DFT results

Formula; Symmetry; System; Functional; Result; observed
SnAuGd; No. 216; -; r2SCAN; "shear modulus 42.2 GPa; Young's modulus 109 GPa"; -
TiU2O6; No. 13; -; r2SCAN; volume 12.6 Å³/atom; -
Ti2N; No. 162; -; r2SCAN; volume 12.2 Å³/atom; Ti2N (I41/amd): volume 12.58 Å³/atom (diffraction)
Ni3RbO6; No. 12; -; HSE06; theoretical least direct gap 2.25 eV; -
Sr2CuTaO6; I4/m; -; r2SCAN; "density 6.87 g/cm³; energy above competing phases 60 meV/atom; cohesive energy 5.85 eV/atom"; -
CuLiNa2S2; No. 129; -; r2SCAN; "density 2.95 g/cm³; cohesive energy 3.34 eV/atom"; -
Li2MnSe2; Ibam; -; r²SCAN+rVV10; volume 19.5 Å³/atom; -
TaFeMn2O6; No. 146; -; r²SCAN+U; energy of formation -2.37 eV/atom; -
AuKCO3; No. 65; -; HSE06+D3; net moment 0.00 μB/atom; -
Sc2ZnSeS3; No. 166; -; r²SCAN+D3; volume 21.0 Å³/atom; -
CuS; No. 225; -; PBE; "density 5.43 g/cm³; energy above competing phases 127 meV/atom; cohesive energy 3.37 eV/atom; states at Fermi level 0.54 per eV per atom"; "CuS (P63/mmc): cohesive energy 670.2 kJ/mol (298 K); CuS (hexagonal, P63/mmc): density 4.76 g/cm³ (298 K)"
LiAlSiS4; Pc; -; r2SCAN; net moment 0.00 μB/atom; -
CsCl-type CsBr; -; -; rev-vdW-DF2; net moment 0.00 μB/atom; -
Ni8La; No. 160; -; r2SCAN; energy of formation -0.07 eV/atom; -
Al3CuLa; No. 107; -; r2SCAN; volume 19.6 Å³/atom; -
GaBeAsTe; No. 29; -; r2SCAN; "density 5.15 g/cm³; energy above competing phases 19 meV/atom; cohesive energy 3.38 eV/atom"; -
Ga4Zr5Lu; No. 83; -; r2SCAN; energy of formation -0.60 eV/atom; -
AlCdCsSe3; No. 17; -; HSE06; theoretical band gap 2.33 eV; -
Rb2ZrB2O6; No. 166; -; r²SCAN+rVV10; bulk modulus 79 GPa; -
CoK2H7; No. 63; NSP calculation; r2SCAN; "density 1.92 g/cm³; cohesive energy 2.46 eV/atom"; -
K2As; No. 71; -; HSE06; energy of formation -0.31 eV/atom; -
FeYN2; No. 122; -; r2SCAN; "largest atomic moment 3.23 μB; magnetisation 0.00 T"; -
hP12-WB2; No. 194; -; r2SCAN; net moment 0.00 μB/atom; -
MnCuRbSe2; No. 119; -; r2SCAN; "largest atomic moment 4.10 μB; magnetisation 0.00 T; lead of parallel spins over the best other order -123 meV per magnetic atom"; -